Al4C2SeS (I-4) | r2SCAN, without spin-orbit coupling, averaged at 300 K, over all directions | average effective mass of holes 0.81 m0
Hf<sub>3</sub>Ni<sub>2</sub>Si<sub>3</sub> (Cmcm) | DFT (r2SCAN) | bulk modulus 180 GPa
TaNbN (P3m1) | DFT (r2SCAN) | mean atomic volume 13.5 Å^3/atom
Zn<sub>2</sub>Ni<sub>3</sub>SbO<sub>8</sub> (R-3m) | DFT (r2SCAN) | D<sub>calc</sub> 6.20 g cm⁻³ | energy relative to the most stable decomposition products -22 meV per atom | cohesive energy (E<sub>coh</sub>) 4.45 eV/atom | electronic density of states at the Fermi level N(E<sub>F</sub>) 0.20 per eV per atom
BaPt5Ge12 (C2/m) | DFT (r2SCAN) | G 46 GPa | Young's modulus E 122 GPa
Y<sub>2</sub>AgGa (331) (Fm-3m) | DFT (r2SCAN) | γ<sub>surf</sub> 1.20 J/m^2
Th7Os3 (P63mc) | DFT (r2SCAN) | mean atomic volume 27.6 Å^3/atom
Ca<sub>3</sub>Al<sub>3</sub>SbSi<sub>2</sub>O<sub>14</sub> (P321) | an estimate of Ce³⁺'s light (PBEsol ΔSCF and a learned potential's force constants, scaled to measurement) | predicted energy of the 5d–4f luminescence of Ce³⁺ 3.07 eV
TiTa8 (I4/mmm), (301) surface | DFT (r2SCAN) | WF 4.77 eV
BaPb<sub>2</sub>Bi<sub>2</sub> (R-3m) | r2SCAN+rVV10 | formation enthalpy -0.49 eV/atom
Zr<sub>4</sub>CuO<sub>2</sub> (R-3m) | DFT (r2SCAN) | G 79 GPa | Young's modulus E 203 GPa
SrCaMgP<sub>2</sub> (Cmc2<sub>1</sub>) | hybrid DFT (HSE06) | computed energy gap 1.76 eV